Simulation summary

fluorite-type PtGa2
functional: r2SCAN
bulk resistivity at room temperature: 11 μΩ·cm
observed: resistivity = 19.05 μΩ cm (single crystal, 293 K, four-probe)

Sc3Al8Ge in #47
functional: r2SCAN
bulk resistivity at room temperature: 12 μΩ·cm

Ta2V3Ge in #194
functional: r2SCAN
bulk resistivity at room temperature: 109 μΩ·cm

TiNb2Cu in #129
functional: r2SCAN
bulk resistivity at room temperature: 48 μΩ·cm

RbAg3Au2 in #63
functional: r2SCAN
bulk resistivity at room temperature: 21 μΩ·cm

ZrN in #194
functional: r2SCAN
bulk resistivity at room temperature: 31 μΩ·cm
observed: ZrN (fcc, Fm-3m): resistivity = 21 μΩ cm

Hf2TiB4N in #166
functional: r2SCAN
bulk resistivity at room temperature: 12 μΩ·cm

HfGeSi in Cmcm
functional: r2SCAN
bulk resistivity at room temperature: 20 μΩ·cm